Simulation summary

Ga4InPAs4 (R3m, No. 160) was studied in DFT-PBEsol, where its volume equals 23.2 A^3/atom.
Within PET-OMAD-S (machine-learned potential), CSi2 (I-4m2) is found to have a volume of 12.9 A^3/atom.
Measurements on LaTaO4 (Cmc21) find a volume of 13.72 Å³/atom (diffraction). Within SCAN+rVV10, LaTaO4 (I41/a) is found to have a volume of 13.9 A^3/atom.
SrBa2Cl6 (P-62m, No. 189) was studied in PET-OMat-S (machine-learned potential), where its volume equals 28.7 A^3/atom.
Within GAM, Al5In2P7 (R3m, No. 160) is found to have a volume of 22.0 A^3/atom.
Within rev-vdW-DF2, LaCo2Ge2 (I4/mmm) is found to have a volume of 17.3 A^3/atom.
GaInRbCsO4 (I-4, No. 82) was studied in DFT-r2SCAN, where its volume equals 18.7 A^3/atom.
HfNb3Ta2C6 (P3m1, No. 156) was studied in MACE-MPA-0 (machine-learned potential), where its volume equals 11.5 A^3/atom.
KTlPb2Br6 (R3) was studied in DFT-PBEsol, where its volume equals 37.3 A^3/atom.
Within HISS+SOC, MgCd2Te3 (Cc) is found to have a volume of 34.3 A^3/atom.
Within PET-OMAD-S (machine-learned potential), ZnMgK2STe2 (Cm, No. 8) is found to have a volume of 30.1 A^3/atom.
Within HISS, GaIr2Y2 (Immm, No. 71) is found to have a volume of 20.0 A^3/atom.
chalcopyrite SnMgAs2 was studied in DFT-PBEsol, where its volume equals 27.6 A^3/atom.
ZnHg2CdS4 (P3m1, No. 156) was studied in PET-OMAD-S (machine-learned potential), where its volume equals 23.6 A^3/atom.
Within LDA+SOC, In4Sb3Bi (P-43m, No. 215) (+1.5% biaxial strain in the (001) plane) is found to have a volume of 34.8 A^3/atom.
In experiments on NbInO4 (P2/c), the volume is 11.96 Å³/atom (diffraction). NbInO4 (I-4m2, No. 119) was studied in SCAN+rVV10, where its volume equals 13.8 A^3/atom.